Formula	Symmetry	Theory	Result	experiment
monoclinic CrCuMnO4	P2/m	r2SCAN+U	site magnetic moment (max.) 2.80 μB; magnetic polarization J 0.83 T; min(E_non-FM) − EFM 1 meV per magnetic atom	-
Mn2ScOsO6	R3	r2SCAN+U	formation enthalpy -2.23 eV atom⁻¹	-
hexagonal Co7Ga	P-6m2	DFT-r2SCAN	formation enthalpy 0.01 eV atom⁻¹	-
RaSrHfO4	C2/m	DFT-r2SCAN	atomic volume 16.5 Å³/atom	-
orthorhombic Al2BeS3Se	Ima2	DFT-PBE	magnetization M 0.00 μB per atom	-
Ca2AuN	Cmcm	DFT-r2SCAN	atomic volume 19.7 Å³/atom	volume 19.89 Å³/atom (diffraction)
hexagonal CEuO3	P63mc	r2SCAN+rVV10	site magnetic moment (max.) 6.77 μB; magnetic polarization J 1.30 T; min(E_non-FM) − EFM 4 meV per magnetic atom	-
rhombohedral F6KRu	R-3	DFT-r2SCAN	atomic volume 14.5 Å³/atom	-
hexagonal Al3Co2La	P6/mmm	DFT-r2SCAN	site magnetic moment (max.) 1.22 μB; magnetic polarization J 0.00 T; modulus of the electron spin polarization P(EF) 0.0 %; min(E_non-FM) − EFM -3.2 meV per magnetic atom	-
hexagonal InPdV	P63/mmc	DFT-PBE	formation enthalpy -0.14 eV atom⁻¹	-
monoclinic Na3O3PbRb	P21	DFT-r2SCAN	formation enthalpy -1.34 eV atom⁻¹	-
orthorhombic Pd2Ta	Immm	DFT-PBE	ρ 13.72 g cm⁻³; energy relative to the most stable decomposition products -17 meV atom⁻¹; E_coh 5.65 eV atom⁻¹; N(EF) 0.61 per eV per atom	-
HfCuSn	P63mc	DFT-r2SCAN	compression modulus 115 GPa	-
monoclinic F14Li2OTi2W	Cc	r2SCAN+rVV10	shear modulus μ 20 GPa; E 48 GPa	-
trigonal BeCO3	P3121	PBE0	calculated smallest direct band-gap energy Eg,dir 9.04 eV; ρ 2.63 g cm⁻³; energy relative to the most stable decomposition products 48 meV atom⁻¹	-
Na3GaS3	P21/c	DFT-r2SCAN	magnetization M 0.00 μB per atom	-